Calculated properties

We ran LDA on YNiSb (P63/mmc) and found that its volume is 19.7 Å³/atom. When YNiSb (F-43m) is measured, the volume is 20.96 Å³/atom (diffraction).

We ran r2SCAN+SOC on CaLaPt4 (F-43m, cubic) and found that its volume is 19.3 Å³/atom.

We ran r2SCAN on tetragonal scheelite bismuth orthovanadate (+1% [001] uniaxial strain) and found that its volume is 12.8 Å³/atom. When unstrained BiVO4 (Pbcn) is measured, the volume is 13.51 Å³/atom (diffraction).

We ran HSE06 on BaIn2 (Imma, orthorhombic) (ε_biax = -1.5% in the (001) plane) and found that its volume is 32.0 Å³/atom.

When LiScSSe (Cc, monoclinic) is calculated with HSE06, the volume is 24.6 Å³/atom.

We ran r2SCAN on YCu3P2 (P-3m1, trigonal) and found that its volume is 14.9 Å³/atom.

We ran GFN1-xTB (tight binding) on GeSi4 (I-4m2, tetragonal) (under 1 GPa pressure) and found that its volume is 22.2 Å³/atom.

When YVOSe2 (C2/m) (at 5 GPa) is calculated with r2SCAN, the volume is 17.1 Å³/atom.

When TaNb3Ni2 (Fmm2, orthorhombic) is calculated with MACE-MPA-0 (machine-learned potential), the volume is 15.9 Å³/atom.

We ran r2SCAN on barium zincate (BaZnO2) (P3_121, trigonal) and found that its volume is 16.8 Å³/atom. Experimentally, BaZnO2 (P3121) has a volume of 17.00 Å³/atom (diffraction).

We ran vdW-DF3-opt1 on MgHgTe2 (P-4m2, tetragonal) (ε_biax = -1% in the (001) plane) and found that its volume is 34.1 Å³/atom.

When HfSiC2 (P3m1, trigonal) (+0.5% [0001] uniaxial strain) is calculated with OFR2, the volume is 13.1 Å³/atom.

When CuInSiS4 (I-4, tetragonal) (ε_biax = -0.5% in the (001) plane) is calculated with r2SCAN+D4, the volume is 21.3 Å³/atom.

We ran OFR2 on Ta2AuSi (P4/mmm) and found that its volume is 16.0 Å³/atom.

When CaPb2SnTe4 (P4/mmm) (+1.2% biaxial strain in the (001) plane) is calculated with MACE-MPA-0 (machine-learned potential), the volume is 35.0 Å³/atom.

We ran PBEsol on iron orthoniobate (FeNbO4) (F222, orthorhombic) and found that its volume is 12.1 Å³/atom. Experiment gives FeNbO4 (P2/c) a volume of 10.82 Å³/atom (diffraction).

When SnGe5N8 (F-43m, cubic) (ε_biax = -1.6% in the (001) plane) is calculated with r2SCAN+SOC, the volume is 10.3 Å³/atom.

We ran Stillinger-Weber (force field) on Cd5S2Se3 (R3m, rhombohedral) (ε_biax = +1% in the (0001) plane) and found that its volume is 26.9 Å³/atom.

We ran HSE06 on CuNiGaAl (P4mm) and found that its volume is 12.6 Å³/atom.

We ran r2SCAN+rVV10 on lead zirconium oxide (PbZrO3) (P2_1/m, monoclinic) (under 8 GPa pressure) and found that its volume is 12.9 Å³/atom. Measurements on PbZrO3 (Pbam) at ambient pressure find a volume of 14.25 Å³/atom (300 K, diffraction).

We ran r2SCAN+D3(BJ) on GaAlAs2 (P3m1) (+0.5% biaxial strain in the (0001) plane) and found that its volume is 22.7 Å³/atom.

When MgSi5 (P-6m2, hexagonal) is calculated with mBEEF, the volume is 14.8 Å³/atom.

We ran HSE06 on rock-salt tantalum monocarbide and found that its volume is 11.0 Å³/atom. In the lab, it shows a volume of 11.04 Å³/atom (diffraction).

When IrSbTe (Pmn2_1, orthorhombic) is calculated with r2SCAN, the volume is 23.2 Å³/atom.

When zirconium oxide (ZrO2) (P4_2/nmc, tetragonal) is calculated with rigid-ion Morse (force field) (remark: doubtful), the volume is 11.0 Å³/atom. As measured, it has a volume of 11.13 Å³/atom (diffraction).

We ran PET-OMat-S (machine-learned potential) on B2 NiMn (Pm-3m, cubic) (+4.5% [001] uniaxial strain) and found that its volume is 12.4 Å³/atom. When unstrained NiMn (Pm-3m) is measured, the volume is 13.23 Å³/atom (diffraction).

We ran PBEsol on Ca2Rh3Ni (R-3m, rhombohedral) and found that its volume is 16.6 Å³/atom.

We ran r2SCAN+rVV10 on Y2ScInO (P4/mmm) and found that its volume is 20.2 Å³/atom.

When Cu2ZrAs2 (P-3m1, trigonal) is calculated with WC, the volume is 16.8 Å³/atom.

We ran PBEsol on TiPd7 (I4/mmm, tetragonal) (ε_biax = +1.2% in the (100) plane) and found that its volume is 14.6 Å³/atom.

When Sr2HfO4 (Pbam, orthorhombic) (ε_biax = +3% in the (001) plane) is calculated with PET-OMat-S (machine-learned potential), the volume is 15.9 Å³/atom.

We ran PBEsol on Co4NiPtGa6 (I4/mmm) (at 5 GPa) and found that its volume is 11.8 Å³/atom.